Calculated properties

Task: estimate the TM result for SrIn2Ag3 (P6/mmm).
Answer: mean density of states in a window of roughly ±0.2 eV centred on E$_{F}$ 0.452 states/eV per atom

Task: estimate the LDA result for TiRhAg$_{2}$ (I4/mmm, No. 139).
Answer: volume 15 Å³ per atom

Task: estimate the HSE06 result for AuAg$_{3}$ (Fmmm, No. 69).
Answer: mean density of states in a window of roughly ±0.4 eV centred on E$_{F}$ 0.235 states/eV per atom

Q: What does r2SCAN+D3(BJ) give for Hf$_{2}$SnSSe$_{5}$ (Cm, No. 8) (uniaxially strained by +1% along [010])?
A: The lowest Γ-point phonon frequency excluding acoustic modes (imaginary reported as negative) is 46.41 cm⁻¹.

Q: What does LDA give for ordered Hf$_{0.25}$Zr$_{0.75}$C (Pm-3m, No. 221) (remark: doubtful: it includes the strain energy of another functional's geometry)?
A: The ΔH$_{mix}$ relative to ZrC (Fm-3m) and HfC (Fm-3m) is 4.667 meV per atom.

In the lab, AlAsO4 (low-quartz type, P3121) shows a bulk modulus of 36 GPa (single crystal, single-crystal X-ray diffraction in diamond-anvil cell).
Task: estimate the PET-MAD-S 1.6+D3(BJ) (machine-learned potential) result for AlAsO4 (Cmmm).
Answer: K$_{0}$ 234 GPa

Task: estimate the PBEsol result for ScZrRuIr (F-43m, No. 216).
Answer: mean density of states in a window of roughly ±0.2 eV centred on E$_{F}$ 0.258 states/eV per atom

Task: estimate the PET-MAD-S 1.6 (machine-learned potential) result for HgGaAsS (R3m, No. 160).
Answer: volume 24 Å³ per atom

Q: What does LDA give for VWNbRu (F-43m, No. 216)?
A: The volume is 14 Å³ per atom.

Q: What does PET-OMat-S (machine-learned potential) give for TaPtTl (F-43m, No. 216)?
A: The enthalpy of formation is -0.1 eV per atom.

Task: estimate the r2SCAN result for Cd$_{6}$TiO$_{8}$ (Fm-3m, No. 225).
Answer: hole effective mass (harmonic mean over directions) 0.874 m₀

When Zr2Si (I4/mcm) is measured, the formation enthalpy is -50 kcal/mol (CuAl2 type, 298 K).
Task: estimate the RPA@r2SCAN result for Zr2Si (I4/mcm).
Answer: enthalpy of formation -0.8 eV per atom

Task: estimate the PBEsol result for Ru2RhAl3 (Cmmm).
Answer: lowest Γ-point phonon frequency excluding acoustic modes (imaginary reported as negative) 125.1 cm⁻¹

Q: What does rev-vdW-DF2 give for InAu$_{2}$Sb (Pm, No. 6) (uniaxially strained by -0.75% along [010])?
A: The volume is 23 Å³ per atom.

As measured, CaO (B1, Fm-3m) has a shear modulus of 80.59 GPa. As measured, CaO (Fm-3m) has a Young's modulus of 181 GPa (polycrystal, 273 K).
Q: What does PBEsol give for calcia (CaO) (P6$_{3}$/mmc, No. 194)?
A: The Hill-averaged shear modulus G$_{H}$ is 64.39 GPa, the Young's modulus E in the Hill approximation is 161.8 GPa, the elastic stiffness constant C$_{11}$ is 203.5 GPa, the elastic stiffness constant C$_{12}$ is 77.12 GPa and the elastic stiffness constant C$_{13}$ is 32.53 GPa.

Task: estimate the r2SCAN result for Rb2KTlI4 (P2/m).
Answer: enthalpy of formation -1.6 eV per atom